First-principles data

When AlP (F-43m) is measured, the formation enthalpy is -166.5 kJ/mol (single crystal, 298 K). zinc-blende AlP (F-43m) was studied in SCAN, where its formation energy equals -0.76 eV/atom.
Within r²SCAN, WSeTe (R3m, rhombohedral) (remark: doubtful: it includes the strain energy of another functional's geometry) is found to have a formation energy of -0.31 eV/atom.
Within r²SCAN+D3(BJ)-ATM, AgCd<sub>2</sub>CCl (Imma, orthorhombic) (chemically ordered, Ima2) is found to have a formation energy of 0.16 eV/atom.
ordered PbHf<sub>0.5</sub>Zr<sub>0.5</sub>O<sub>3</sub> (I4/m, tetragonal) was studied in SevenNet-l3i5 (machine-learned potential), where its formation energy equals -2.49 eV/atom.
Within rev-vdW-DF2, ZrSiC<sub>2</sub> (P3m1, trigonal) (remark: doubtful: it includes the strain energy of another functional's geometry) is found to have a formation energy of -0.08 eV/atom.
Experiment gives InAs (F-43m) a formation enthalpy of -58.6 kJ/mol (298 K). InAs (indium monoarsenide) (Cmcm, orthorhombic) was studied in PBE+D3, where its formation energy equals -0.09 eV/atom.
ordered SnSe<sub>0.5</sub>S<sub>0.5</sub> (P4/mmm, tetragonal) was studied in PET-OMat-S (machine-learned potential), where its formation energy equals -0.42 eV/atom.
Measurements on ZnCl2 (phase not stated) find a formation enthalpy of -416 kJ/mol, or -1.44 eV/atom (298 K). Within PET-MAD-S 1.6 (machine-learned potential), ZnCl<sub>2</sub> (zinc(II) chloride) (Pnnm, orthorhombic) is found to have a formation energy of -1.31 eV/atom.
Within DFT-LDA, Ni<sub>4</sub>CuIn<sub>5</sub> (P4/m, tetragonal) is found to have a formation energy of -0.13 eV/atom.
Mn<sub>3</sub>Pd<sub>3</sub>AsP<sub>2</sub> (P-6, hexagonal) was studied in GGA-PBEsol, where its formation energy equals -0.34 eV/atom.
In2GaAlO6 (P-6m2) was studied in r²SCAN+D4 (remark: doubtful: it includes the strain energy of another functional's geometry), where its formation energy equals -2.34 eV/atom.
InGa3Se3S (P3m1) was studied in optB88-vdW (remark: doubtful: it includes the strain energy of another functional's geometry), where its formation energy equals -0.58 eV/atom.
CoRu<sub>2</sub>Si<sub>6</sub> (P-3m1, trigonal) was studied in GGA-PBE, where its formation energy equals -0.33 eV/atom.
Within GGA-PBE, ordered SrTe<sub>0.75</sub>Se<sub>0.25</sub> (Pm-3m, cubic) is found to have a formation energy of -1.83 eV/atom.
Cu3V2MnO6 (C2/m) was studied in PBE+U, where its formation energy equals -1.74 eV/atom.
Within PET-OMat-S (machine-learned potential), ordered HgS<sub>0.8</sub>Se<sub>0.2</sub> (I-4m2, tetragonal) is found to have a formation energy of -0.14 eV/atom.
Within PBE+D3(BJ), ordered InTe<sub>0.5</sub>Se<sub>0.5</sub> (R3m, rhombohedral) is found to have a formation energy of -0.36 eV/atom.
Measurements on MnTe (P63/mmc) find a formation enthalpy of -111.3 kJ/mol (powder, 298 K, calorimetry). MnTe (manganese monotelluride) (Cmcm, orthorhombic) was studied in MACE-MPA-0 (machine-learned potential) (remark: doubtful: it relaxed to a cell whose proportions differ from the given one's by over 8%), where its formation energy equals -0.14 eV/atom.
HfMnP (P4/nmm, tetragonal) was studied in GGA-PBE, where its formation energy equals -0.99 eV/atom.
MgGa<sub>2</sub>Sb<sub>2</sub> (R-3m, rhombohedral) was studied in MACE-MPA-0 (machine-learned potential), where its formation energy equals -0.15 eV/atom.
Within AM05, TiW<sub>3</sub>Al<sub>2</sub>C<sub>2</sub> (P-6m2, hexagonal) (remark: doubtful: it includes the strain energy of another functional's geometry) is found to have a formation energy of -0.25 eV/atom.
GeC (germanium carbide) (Cm, monoclinic) was studied in PW91 (remark: doubtful: it includes the strain energy of another functional's geometry), where its formation energy equals 0.64 eV/atom.
Within GGA-PBE, MnAl2B6 (C2/m) (remark: doubtful: it includes the strain energy of another functional's geometry) is found to have a formation energy of -0.11 eV/atom.
anti-K2NiF4-type Ca<sub>4</sub>As<sub>2</sub>O was studied in GGA-PBE (remark: doubtful: it includes the strain energy of another functional's geometry), where its formation energy equals -1.71 eV/atom.